LDA run on cubic Rb₃RhH₆ (Fm3̄m) finished: calculated band gap = 3.01 eV
rVV10 run on monoclinic MnIrO₄ (P2₁) finished: calculated band gap = 0.00 eV
PBEsol run on wurtzite-derived Zn₂PN₃, -1.2% uniaxial strain parallel to [100] finished: calculated band gap = 2.67 eV; vs experiment: unstrained Zn2PN3 (Cmc21): band gap = 3.7 eV (powder, diffuse reflectance)
PBEsol run on tetragonal BaSrCo₄C₄ (I422) finished: calculated band gap = 0.00 eV
HSE06+D3 run on trigonal W₃S₂Se₄ (P3m1), +1% uniaxial strain parallel to [112̄0] finished: calculated band gap = 1.13 eV
rVV10 run on triclinic C₂₄H₁₆F₄I₂N₂ (P1̄), -1.2% uniaxial strain parallel to [010] (remark: doubtful: the cells may differ in a second way, such as a distortion that only some of them made, so their differences needn't come from the stated change) finished: calculated band gap = 3.20 eV
PBEsol run on rhombohedral InGa₄N₂As₃ (R3m), uniaxially strained by +2.4% along [112̄0], zero transverse strain finished: calculated band gap = 0.00 eV
HSE06 run on triclinic Y₂Au₂ZnHg₂ (P1) finished: calculated band gap = 0.00 eV
HISS run on monoclinic La₈Sc₂Sb₂SeS₃ (C2/m), with the lattice vectors of La₈Al₂Sb₂SeS₃ finished: calculated band gap = 0.00 eV
PBEsol run on FeCo5Ga4 (P4/mmm) finished: calculated band gap = 0.00 eV
v2-sregTM run on tetragonal V₅RuGe₂ (P4̄m2), -0.8% uniaxial strain parallel to [100] finished: calculated band gap = 0.00 eV
r²SCAN+rVV10 run on tetragonal Nb₄Al₃ (I4/mmm), (001) biaxial strain, ε = +3% finished: calculated band gap = 0.00 eV